At the PBE+D3(BJ) level, monoclinic SnGeS2Se2 (P2/m, No. 10) shows an average volume per atom of 22.7 Å3/atom.

At the GGA-PBE level, cubic SbO (Pm-3m, No. 221) (remark: doubtful) shows a density of states N(E) averaged over approximately EF ± 0.2 eV of 0.244 states/eV per atom.

At the GGA-PBE level, Na2LiNi3O6 (P-1) (-3% biaxial strain in the (010) plane) shows a net spin moment of 0.25 μB per atom.

At the GGA-PBE level, monoclinic Pt4GeSi3 (P21/m, No. 11) shows a calculated bandgap energy of 0.00 eV.

According to rev-vdW-DF2, monoclinic SnCdSSe (Pm, No. 6) (+3% (001) biaxial strain, out-of-plane dimension fixed) has a density of states N(E) averaged over approximately EF ± 0.2 eV of 0.042 states/eV per atom, a strain energy per atom of 6.332 meV atom⁻¹ and a mean in-plane stress (negative in compression) of 1.283 GPa.

According to GGA-PBE, monoclinic zinc gallium aluminum oxide Zn2GaAl3O8 (Cm, No. 8) (+1.5% (001) biaxial strain) (remark: doubtful) has a reciprocal of the direction-averaged inverse hole effective mass of 1.417 m₀.

At the GGA-PBE level, rhombohedral MoSiC2 (R3m, No. 160) shows an E_form of 0.25 eV/atom.

At the BLYP+D3(BJ) level, wurtzite cadmium(II) oxide shows a min. optical phonon freq. at Γ (imag. as negative) of 61.73 cm⁻¹.

According to GGA-PBEsol, cubic manganese iron titanium oxide MnFeTi4O8 (F-43m, No. 216) (+1% (001) biaxial strain) has a calculated bandgap energy of 0.00 eV.

According to LDA (VWN), hexagonal LuY intermetallic (P-6m2, No. 187) has a density of states N(E) averaged over approximately EF ± 0.2 eV of 1.783 states/eV per atom and a ⟨vF⟩ of 2.832 10⁵ m/s.

According to HSE06@PBE, K4AgAuBiSb (Cm) has a calculated minimum vertical band gap of 1.751 eV.

At the DFT-LDA level, tetragonal Ca2CuO2Cl2 (calcium copper oxychloride) (I4/mmm, No. 139) shows an average volume per atom of 14.8 Å3/atom. In experiments on it, the volume is 15.99 Å³/atom (diffraction).

At the GGA-PBE level, Mo2GeSn (P-6m2) (at 4 GPa) shows an average volume per atom of 17.2 Å3/atom.

According to GGA-PBE, Ag2InGaS4 (I-4) (+3.6% shear strain between [001] and [100]) has a mean NN distance of 2.400 Å, a minimum first-shell distance around Ga of 2.312 Å and a distance from Ga to its farthest first-shell neighbor of 2.325 Å.

According to PBE+D3(BJ), trigonal Al4Se3S (P3m1, No. 156) has an E_form of -0.71 eV/atom.

At the PET-MAD-S 1.6 (machine-learned potential) level, hexagonal AlN (aluminum nitride) (P-6m2, No. 187) (starting from the WC-type structure) (remark: doubtful: it includes the strain energy of another functional's geometry) shows an E_form of -0.87 eV/atom. Measurements on AlN (hexagonal, P63mc) find a formation enthalpy of -318 kJ/mol (298.15 K).